The Va$_{N}^{0}$ defect (next to 3 Nb and 2 Ta) in trigonal ordered Ta$_{0.5}$Nb$_{0.5}$N in P31m, No. 157 (36-atom supercell, referenced to the pure elements) was studied in DFT-PBE, where its formation enthalpy equals 3.17 eV.
The (100) facet of tetragonal Au$_{3}$In in I4/mmm, No. 139 (6.2 Å thick film) was studied in DFT-PBEsol, where its mean NN distance equals 2.867 Å, its vertical distance between the film's topmost and bottommost nuclei equals 4.524 Å and its minimum interatomic distance equals 2.823 Å.
The (001) facet of B1 ytterbium monotelluride (6.2 Å thick film) was studied in HSE03 (remark: 4f levels left out), where its computed minimum vertical band gap equals 2.497 eV.
The (010) surface of TiMo in Cmmm (6.9 Å film) was studied in EAM (force field), where its surface energy per unit area equals 1.76 J m⁻².
Within PET-MAD-S 1.6 (machine-learned potential), the (110) facet of zinc-blende boron arsenide (5.1 Å thick film) is found to have a surface energy per unit area of 1.60 J m⁻².
As measured, AlN (P63mc) has an ionisation energy of 9.5 eV (air-exposed epitaxial film, unchanged after sputter and anneal, synchrotron ARUPS). Within rVV10, the (001) facet of B1 aluminum nitride (10.1 Å thick film) is found to have an IP of 4.91 eV.
In experiments on CdSnO3 (Pnma), the band gap is 3.0 eV (powder). Within r2SCAN+D3(BJ), CdSnO3 in Pnma is found to have a computed energy gap of 1.34 eV.
The (010) facet of monoclinic NbVO$_{5}$ in Cm, No. 8 (9.2 Å thick film) was studied in PBE0+D3(BJ)-ATM, where its electron affinity equals 4.20 eV.
rhombohedral ordered Sr$_{3}$Mg$_{0.5}$Cd$_{0.5}$IrO$_{6}$ in R32, No. 155 was studied in DFT-PBEsol, where its largest atomic spin magnetic moment equals 0.583 μB.
tetragonal CsYCdN$_{2}$ in P$\bar{4}$m2, No. 115 was studied in DFT-PBEsol, where its G$_{H}$ equals 16.23 GPa, its Young's modulus E in the Hill approximation equals 43.34 GPa, its single-crystal elastic constant C11 equals 99.06 GPa, its single-crystal elastic constant C12 equals 54.37 GPa, its single-crystal elastic constant C13 equals 11.90 GPa and its single-crystal elastic constant C33 equals 65.06 GPa.
The Va$_{O}^{0}$ defect (next to 1 Ti) in tetragonal BTO in P4mm, No. 99 (30-atom supercell) was studied in DFT-r2SCAN, where its largest atomic spin magnetic moment equals 0.192 μB.
Within PW91, the (11$\bar{2}$0) facet of CuPt-type In$_{0.5}$Ga$_{0.5}$As (8.3 Å thick film) is found to have an electron affinity of 3.95 eV.
The (001) surface of CoNiSi4 in C2/m (19.3 Å film) was studied in DFT (LDA), where its near-Fermi-level density of states (DOS, window half-width ≈ 0.2 eV) equals 0.291 states/eV per atom.
GeHfN2O in Cm was studied in DFT-PBE, where its formation energy per atom equals -1.31 eV/atom.
Within DFT-r2SCAN, CoNiPtSi6 in Imm2 is found to have a near-Fermi-level density of states (DOS, window half-width ≈ 0.4 eV) of 0.150 states/eV per atom.
The As$_{S}$ defect (site 3 of 3) in monoclinic Lu$_{4}$S$_{5}$O in C2, No. 5 (with 5% arsenic) was studied in PBE0, where its computed energy of the lowest unoccupied state relative to the highest occupied state equals 2.212 eV, its total spin moment per cell equals 1 μB and its largest atomic spin magnetic moment equals 0.399 μB.